Simulation summary

A15 HgTi3 (Pm-3n), neutral vacancy on the mercury sublattice (V_Hg), simulation box of 32 atoms by r²SCAN → average DOS within approximately ±0.4 eV of the Fermi level 1.121 states/eV per atom
TaNb2Co3Ge2Si (Amm2) by PBEsol (remark: doubtful: the average over energy may be far from the value at the Fermi level itself, and can even change the other way) → average DOS within approximately ±0.4 eV of the Fermi level 0.814 states/eV per atom
BaCd2Sb2 (P-3m1) by PBE → average DOS within approximately ±0.4 eV of the Fermi level 0.048 states/eV per atom
CSi3 (Pm), neutral oxygen at an interstitial site (O_i), simulation box of 24 atoms by PBEsol → average DOS within approximately ±0.4 eV of the Fermi level 0.167 states/eV per atom
BaMn2As2 (I4/mmm) by PBE (remark: not the ground state) → average DOS within approximately ±0.4 eV of the Fermi level 0.723 states/eV per atom, spin polarization near the Fermi level -19.02 %, maximum spin magnetic moment on a single atom 2.089 μ_B; vs experiment: ordered moment 3.88 μB (tetragonal ThCr2Si2-type, for Mn, 10 K, neutron powder diffraction)
AlNTi2 MAX phase, aluminum-site gallium (Ga_Al), 25% Ga substitution by WC → average DOS within approximately ±0.4 eV of the Fermi level 0.441 states/eV per atom
rock-salt TiC (Fm-3m), Sc substituting for Ti, 1 in 16 by LDA → average DOS within approximately ±0.4 eV of the Fermi level 0.170 states/eV per atom
N2NbTa (P-3m1), neutral vacancy on the nitrogen sublattice (V_N) (next to 6 Nb), +1.2% biaxial strain in the (0001) plane, 32-atom supercell by PBE → average DOS within approximately ±0.4 eV of the Fermi level 0.348 states/eV per atom
Nb2SiN (P4/mmm) by PBE → average DOS within approximately ±0.4 eV of the Fermi level 0.599 states/eV per atom
Sn (tin) (P6_3/mmc) by revTPSS → average DOS within approximately ±0.4 eV of the Fermi level 0.088 states/eV per atom
4Hc-TaSe2 (P63mc), Cl substituting for Se (site 2 of 4), 1 in 24 by rev-vdW-DF2 (remark: doubtful) → average DOS within approximately ±0.4 eV of the Fermi level 0.629 states/eV per atom
FePd (iron palladium) (R-3m), iron-site chromium (Cr_Fe), substitution level 1/16 by PBE → average DOS within approximately ±0.4 eV of the Fermi level 1.055 states/eV per atom, spin polarization near the Fermi level -51.93 %, M_tot per cell 51.29 μ_B, maximum spin magnetic moment on a single atom 2.947 μ_B
NbW3S2Se6 (P1) by GFN1-xTB (tight binding) → average DOS within approximately ±0.4 eV of the Fermi level 0.315 states/eV per atom
C15 Cr2Nb by LDA (remark: doubtful) → average DOS within approximately ±0.4 eV of the Fermi level 1.037 states/eV per atom
Sn4SiGe3 (P3m1) by PBEsol → average DOS within approximately ±0.4 eV of the Fermi level 0.140 states/eV per atom
A15 niobium-tin, tin-site antimony (Sb_Sn), 25% Sb substitution by r²SCAN (remark: doubtful) → average DOS within approximately ±0.4 eV of the Fermi level 0.901 states/eV per atom